Computed values

| formula | space group | system | lab value | method | remark | result |
|---|---|---|---|---|---|---|
| BrCl5Cs2Sn | #107 | - | - | PET-OMat-S+D3(BJ) (machine-learned potential) | - | lowest zone-centre optic mode frequency (negative when imaginary) 42.80 cm-1 |
| Ba2O6RuSr | #87 | -1.5% biaxial strain parallel to (001) | - | r2SCAN | not the ground state | net spin moment 0.20 μB per atom |
| ClIS | #1 | - | - | GW (G₀W₀@HSE06) | - | computed energy gap 3.35 eV |
| Ge5C3 | R3m | on the lattice of Si5C3 | - | HSE06 | - | DOS within ~0.2 eV of EF 0.160 states/eV per atom |
| Au4O3 | #141 | - | - | MACE-MPA-0 (machine-learned potential) | - | volume per atom 16.7 Å3/atom |
| V6PtIn | Pm-3 | - | - | MS-PBEl | - | computed energy gap 0.00 eV |
| AgSn3 | #123 | - | - | PET-OMat-S (machine-learned potential) | - | VRH shear modulus G 11.95 GPa; polycrystalline Young's modulus (Hill) 33.38 GPa; second-order elastic constant C11 81.81 GPa; second-order elastic constant C12 27.87 GPa; second-order elastic constant C13 48.53 GPa; second-order elastic constant C33 74.71 GPa |
| Al4AsP3 | #115 | biaxially strained by +2% in the (001) plane, cell otherwise fixed | - | TASK | - | computed energy gap 2.38 eV |
| HfZrS3Se | Cm | - | - | r2SCAN+D3(BJ) | - | volume per atom 23.3 Å3/atom |
| PrAlO3 | R-3c | - | - | r2SCAN | - | E_f -3.63 eV per atom |
| AgAl5 | #47 | - | - | PBEsol | doubtful | DOS within ~0.2 eV of EF 0.332 states/eV per atom |
| Al4As3Sb | #115 | - | - | PET-OMAD-S (machine-learned potential) | - | lowest zone-centre optic mode frequency (negative when imaginary) 63.15 cm-1; lattice thermal conductivity at 300 K, averaged over x, y and z 33.15 W/m·K; lattice thermal conductivity κ⊥ (normal to c) at 300 K 37.21 W/m·K; κph ∥ c at 300 K 25.04 W/m·K; isotropic average of the lattice thermal conductivity tensor at 300 K in the absence of isotopic disorder 33.45 W/m·K |
| InS2Sc | #194 | -1.5% biaxial strain parallel to (0001) | - | HSE06 | - | lowest zone-centre optic mode frequency (negative when imaginary) 31.29 cm-1 |
| InO6ScZn3 | #160 | - | - | PBEsol | - | lowest zone-centre optic mode frequency (negative when imaginary) 54.89 cm-1; orientationally averaged electronic relative permittivity εr,∞ 4.733; n∞ (orientational average) 2.176 |
| BLiO4Si | #82 | - | - | QSGW | - | computed minimum direct band gap 11.55 eV |
| O8PbSi2Sn | #35 | - | - | TASK | - | computed minimum direct band gap 1.855 eV |
| Cu2LaO2ScTe2 | #99 | - | - | r2SCAN | - | E_f -1.92 eV per atom |
| AlInN2 | #115 | - | - | PBEsol | without LO-TO splitting | maximum zone-center phonon frequency (no LO-TO splitting) 629 cm-1 |
| AlB2GaP4 | #38 | - | - | PBEsol+D3(BJ) | - | lowest zone-centre optic mode frequency (negative when imaginary) 94.76 cm-1 |
| Hf6Mo3Tl2In | Cmmm | - | - | LDA (VWN) | doubtful: it includes the strain energy of another functional's geometry | energy relative to the composition-weighted average of Hf2MoIn and Hf2MoTl in their P4/mmm forms 0.963 meV/atom |
| hexagonal GaTe | P63/mmc | -1.2% uniaxial strain along [1-100] | GaTe (P63/mmc): smallest direct gap = 1.45 eV (film, optical transmission) | HSE06+D3 | - | computed energy gap 0.96 eV |
| 3R-gallium monoselenide | - | +0.8% strain applied along the [11-20] axis | unstrained GaSe (hexagonal): density = 5.03 g/cm³ (300 K); unstrained GaSe (γ (3R), R3m): a = 3.755, c = 23.91 Å | HSE06+D3 | - | unit-cell edge length a 3.763 Å; c lattice constant 24.49 Å; calculated density 4.909 g/cm³; mean NN distance 2.454 Å; distance from selenium to the closest atom in its first coordination shell 2.457 Å; d_max from Se to its first coordination shell 2.464 Å |
| Hf3MoCN3 | Amm2 | - | - | r2SCAN | - | DOS within ~0.2 eV of EF 0.300 states/eV per atom |
| Pd5In7 | I4mm | - | - | HSE06 | - | volume per atom 20.5 Å3/atom |
| ZrTeSeCl2 | Cm | - | - | rVV10 | - | DOS within ~0.4 eV of EF 0.142 states/eV per atom; maximum zone-centre phonon frequency ω_max of the modelled cell 270.6 cm-1; energy relative to the composition-weighted average of ZrSe2Cl2 and ZrTe2Cl2 in their C2/m forms -0.498 meV/atom |
| MnGa2S4 (manganese gallium sulfide) | #82 | +3% biaxial strain parallel to (001) | unstrained MnGa2S4 (C2/c): volume = 20.77 Å³/atom (diffraction) | HSE06 | - | volume per atom 22.8 Å3/atom |
| As2KLiMg2 | #99 | - | - | M06-HF | - | computed minimum direct band gap 5.687 eV |
| Sr2CuO3 (distrontium copper trioxide) | #71 | +1% biaxial strain parallel to (010) | unstrained Sr2CuO3 (single-chain cuprate, Immm): band gap = 1.5 eV | r2SCAN | - | computed energy gap 0.00 eV |
| C2N2TaZr3 | #166 | - | - | PBEsol | - | bulk modulus K 278 GPa |
| Sr2RuAlO6 | Fm-3m | +0.5% biaxial strain in the (001) plane | - | MACE-MPA-0 (machine-learned potential) | not the ground state; without LO-TO splitting | maximum zone-center phonon frequency (no LO-TO splitting) 727 cm-1 |
| BiAsO4 | I41/a | - | - | HSE06 | without LO-TO splitting | maximum zone-center phonon frequency (no LO-TO splitting) 829 cm-1 |
| Ag2CdSiSe4 | I-42m | - | - | PBEsol | - | lowest zone-centre optic mode frequency (negative when imaginary) 26.65 cm-1 |